First-principles data

At the r2SCAN+rVV10 level, trigonal Na$_{2}$PtC$_{2}$ (P-3m1, no. 164) shows a volume per atom of 17.7 Å^3/atom.
According to r2SCAN+rVV10, Rb6O2Te (P-31m) has a volume per atom of 37.6 Å^3/atom.
According to DFT-r2SCAN, orthorhombic LiIn$_{2}$SbO$_{6}$ (Pmn2$_{1}$, no. 31) has a volume per atom of 12.2 Å^3/atom.
At the DFT-r2SCAN level, tetragonal RaHCl (P4/nmm, no. 129) shows a volume per atom of 25.6 Å^3/atom.
At the DFT-r2SCAN level, tetragonal Ba$_{2}$MnZnSb$_{2}$F$_{2}$ (P-4m2, no. 115) shows a volume per atom of 24.4 Å^3/atom.
At the r2SCAN+rVV10 level, rhombohedral KNa$_{2}$Cu$_{3}$P$_{2}$ (R-3m, no. 166) shows a volume per atom of 19.1 Å^3/atom.
Experimentally, LiMg2Ga (Fm-3m) has a volume of 17.72 Å³/atom (diffraction). At the DFT-PBE level, cubic LiMg$_{2}$Ga (Fm-3m, no. 225) shows a volume per atom of 18.6 Å^3/atom.
At the DFT-r2SCAN level, NaNbMoO6 (P21) shows a volume per atom of 12.6 Å^3/atom.
According to rev-vdW-DF2, monoclinic Y$_{2}$Se$_{3}$Br (C2/m, no. 12) has a volume per atom of 28.3 Å^3/atom.
At the DFT-r2SCAN level, cubic RaCaH$_{3}$ (Pm-3m, no. 221) shows a volume per atom of 18.5 Å^3/atom.
According to r2SCAN+rVV10, tetragonal Tl$_{2}$BaTe$_{4}$ (I422, no. 97) has a volume per atom of 37.6 Å^3/atom.
At the DFT-r2SCAN level, orthorhombic Rb$_{2}$OTe (Cmc2$_{1}$, no. 36) shows a volume per atom of 31.9 Å^3/atom.